First-principles data

crystal; symmetry; case; method; remark; result; measured
monoclinic K2B4MnO9; C2; -; PBE+U; -; largest spin moment on one atom 3.170 μB; -
HfZr; P-6m2; -; PBEsol; -; "lattice constant a 3.171 Å; lattice constant c 5.069 Å; density 10.15 g/cm³; mean distance to the nearest neighbour 3.127 Å; shortest distance from Hf to its first shell of neighbours 3.127 Å; longest distance from Hf to its first shell of neighbours 3.171 Å"; -
GeSb2Se4; I-4m2; -; PET-OMAD-S (machine-learned potential); doubtful: it includes the strain energy of another functional's geometry; energy of formation -0.16 eV per atom; -
trigonal Mo2Se3Te; P-3m1; -; PET-OMat-S+D3(BJ) (machine-learned potential); -; "shear modulus (Hill average) 32.62 GPa; Young's modulus (Hill average) 80.97 GPa; highest zone-centre vibration of the computed cell 343.1 cm⁻¹; energy relative to the P3m1 order with 6% unlike pairs 0.098 meV/atom; Poisson's ratio (Hill average) 0.241"; -
rutile (titanium(IV) oxide); -; -; PBE; -; volume 10.7 Å³ per atom; volume 10.41 Å³/atom (diffraction)
hexagonal Mn3Ni3BiP2; P-6; -; SevenNet-l3i5 (machine-learned potential); -; volume 13.4 Å³ per atom; -
orthorhombic InB7N8; Cmm2; at 2 GPa; rev-vdW-DF2; doubtful; hole mass (harmonic mean over directions) 0.704 m_e; -
Na3PS4; I-43m; +1.5% uniaxial strain along [111]; PBEsol; -; "energy relative to the unstrained cell 0.019 meV/atom; uniaxial stress, positive in tension 0.087 GPa"; -